Calculated properties

In experiments on BaSn2S5 (Pccn), a = 6.674, b = 10.607, c = 11.394 Å (293 K, diffraction, on the paper's own axes). Within SCAN, BaSn2S5 (space group Pccn) is found to have a unit-cell parameter a of 6.692 Å, a b of 10.725 Å and a lattice parameter c of 11.536 Å.
Measurements on HfCo (Pm-3m) find a formation enthalpy of -85.6 kJ/mol (298 K, direct synthesis calorimetry). B2 HfCo (space group Pm-3m, no. 221) was studied in BLYP, where its formation energy equals -0.41 eV atom⁻¹.
Measurements on Nb3Se5Cl7 (P21/m) find a band gap of 1.49 eV (monoclinic, 300 K). Within DFT (PBE), Nb3Se5Cl7 (space group P21/m, no. 11) (remark: it relaxed far from the starting structure) is found to have a calculated E_g^dir of 1.08 eV.
orthorhombic NGO was studied in r²SCAN+D4 (remark: the highest of several in any direction), where its LO(Γ) frequency equals 657 cm-1.
Experiment gives TiAg (P4/nmm) a formation enthalpy of -3.199 kJ/mol, or -0.01658 eV/atom (powder, direct synthesis calorimetry). Within MACE-MPA-0 (a learned potential that was trained on PBE), at its own relaxed structure and not DFT's, B11 TiAg is found to have a formation energy of -0.07 eV atom⁻¹.
Measurements on CoPt3 (Pm-3m) find a saturation moment per atom of 0.61 μB. Within OFR2, L12 CoPt3 is found to have a magnetic moment of 0.69 μB per atom.
Experimentally, UAl3 (Pm-3m) has a volume of 19.23 Å³/atom (diffraction). UAl3 (space group Pm-3m) was studied in PET-OMATPES (a learned potential that was trained on r²SCAN), at its own relaxed structure and not DFT's, where its volume equals 19.6 Å³/atom.
Within r²SCAN+D3, palladium is found to have a magnetic moment of 0.41 μB per atom.
As measured, YVO4 (I41/amd) has a band gap of 3.8 eV. zircon-type yttrium orthovanadate (r2SCAN-optimized structure) was studied in HSE06 hybrid DFT, where its calculated VBM–CBM gap equals 4.49 eV.
Measurements on V2C (phase not stated) find a Debye temperature of 490 K (calorimetric, low-temperature specific heat). alpha-divanadium carbide was studied in SCAN, where its longitudinal wave velocity v_l equals 8.61 km/s, its transverse elastic wave velocity equals 4.65 km/s and its Debye temperature equals 701 K.
Experimentally, RbCoF3 (Pm-3m) has a = 4.138 Å (cubic perovskite, 298 K). cubic perovskite rubidium cobalt fluoride was studied in optB86b-vdW, where its unit-cell parameter a equals 4.120 Å.
Measurements on Ni2SiO4 (Fd-3m) find a volume of 9.30 Å³/atom (293 K, diffraction). Within r²SCAN+D3, nickel(II) orthosilicate (space group Fd-3m, no. 227) is found to have a volume of 9.2 Å³/atom.